Simulation summary

ordered NbAs0.5P0.5 [Imm2, no. 44] | DFT-PBEsol | formation energy per atom -0.93 eV/atom
GaMnNi2, slab model of the (100) surface, approximately 8 Å in thickness, {110}-oriented in the parent tetragonal frame, scandium in place of the outermost manganese | DFT-PBEsol | near-Fermi-level density of states (DOS, window half-width ≈ 0.2 eV) 0.645 states/eV per atom | spin polarisation near the Fermi level -16.02 % | largest atomic spin magnetic moment 2.925 μ_B
ZrHfGe2O8 [C2, no. 5], gallium substitutional on germanium (Ga_Ge) (site 1 of 2), substitution level 1/4 | DFT-r2SCAN | substitution energy 1.69 eV
InNb4C3 [P6_3/mmc, no. 194], zirconium substitutional on niobium (Zr_Nb) (6-fold site), with 4.17% zirconium | DFT-PBEsol | near-Fermi-level density of states (DOS, window half-width ≈ 0.4 eV) 0.257 states/eV per atom
rock-salt InN [Fm-3m], (001) surface, 11.6 Å film | DFT-PBEsol | near-Fermi-level density of states (DOS, window half-width ≈ 0.2 eV) 0.073 states/eV per atom
ordered MoS1.5Te0.5, two-dimensional (2D) nanosheet | DFT-r2SCAN | calculated band gap E_g 1.52 eV
(11-20) TaLaMg2O6 surface [R-3, no. 148], film 11.1 angstroms in thickness | DFT-PBEsol | calculated band gap E_g 3.80 eV
AlBNAs [P1], neutral Al vacancy, 36-atom cell | DFT-PBEsol | mean radial shift ⟨Δr⟩ of the defect's first neighbours (negative if inward) 0.081 Å | largest atomic shift in the host crystal 1.372 Å
(100) ordered Sn0.5Si0.5O2 surface [Pmn2_1, no. 31], film 8.9 angstroms in thickness | PBE+D3(BJ) | electron affinity 5.71 eV
TaInS2Se2 [Pm, no. 6], two-dimensional (2D) nanosheet, 1-layer-thick film | vdW-DF-cx | calculated minimum direct band gap 0.308 eV
Si7C [P3m1, no. 156] | DFT-PBE | density ρ 2.420 g/cm^3 | nearest-neighbor distance averaged over all atoms 2.191 Å | a-axis lattice constant 3.678 Å | c-axis length 12.21 Å | mean nearest-neighbour (NN) distance of carbon for a coordination number of 4 2.126 Å | mean nearest-neighbour (NN) distance of silicon for a coordination number of 4 2.289 Å
(110) magnesia surface [Fm-3m, no. 225], film 7.4 angstroms in thickness | LAK | valence band maximum below the vacuum level 4.89 eV [observed: MgO (Fm-3m): ionisation energy = 6.7 eV (MIES)]
Pb3O4 [P42/mbc], neutral Pb vacancy (3-fold site), 28-atom cell | HSE06@PBE | calculated widest gap in the density of states around E_F 1.226 eV | calculated HOMO-LUMO gap 1.226 eV [observed: undoped Pb3O4 (P42/mbc): band gap = 2.1 eV (diffuse reflectance spectroscopy)]
WNbO4 [Cm, no. 8] | DFT-PBE (remark: doubtful: it includes the strain energy of another functional's geometry) | formation energy per atom -2.03 eV/atom
Pd2Si [P-62m], (10-10) surface, 11.2 Å film | DFT-PBEsol | E_surf 1.73 J/m²
(11-20) ZrMgN2 surface [R-3m, no. 166], film 4.8 angstroms in thickness | r2SCAN+rVV10 | calculated minimum direct band gap 0.268 eV
(100) titania-II surface, film 6.9 angstroms in thickness | revPBE | electron affinity 5.11 eV [observed: TiO2 (phase not stated): electron affinity = 4 eV]
Ga2AsP [Cm] | rSCAN | calculated band gap E_g 1.38 eV [observed: Ga2AsP (alloy, F-43m): band gap = 2.0 eV (300 K)]
(11-20) AlGaIn2N4 surface [P3m1, no. 156], film 6.7 angstroms in thickness | DFT-PBE | E_surf 1.24 J/m²
ordered GaSe0.5S0.5 [P3m1, no. 156], zinc substitutional on gallium (Zn_Ga) (site 4 of 8), with 12.5% zinc | PBE+D3(BJ) | a-axis lattice constant 3.704 Å | c-axis length 30.87 Å | average bond length at the dopant site (4 nearest neighbors) 2.402 Å | relative variation of the volume per atom -1.033 %
Nb2O5 [P21/m], sheet, 2 layers | HSE06@PBE | calculated band gap E_g 4.81 eV [observed: Nb2O5 (phase not stated): band gap = 3.4 eV (n-type)]
MoWSi2C4 [P3m1, no. 156], neutral missing carbon atom (v_C) (next to 3 Mo and 1 Si), periodic cell with 32 atoms | DFT-PBEsol | near-Fermi-level density of states (DOS, window half-width ≈ 0.4 eV) 0.318 states/eV per atom
LaKC2O6 [Cm, no. 8] | MACE-MPA-0+D3(BJ) (machine-learned potential) | bulk elastic modulus 32 GPa
(110) sphalerite zinc(II) selenide surface, film 10.1 angstroms in thickness | DFT-PBE | nearest-neighbor distance averaged over all atoms 2.439 Å | distance between the top and bottom atomic planes of the slab 8.427 Å | shortest interatomic contact 2.410 Å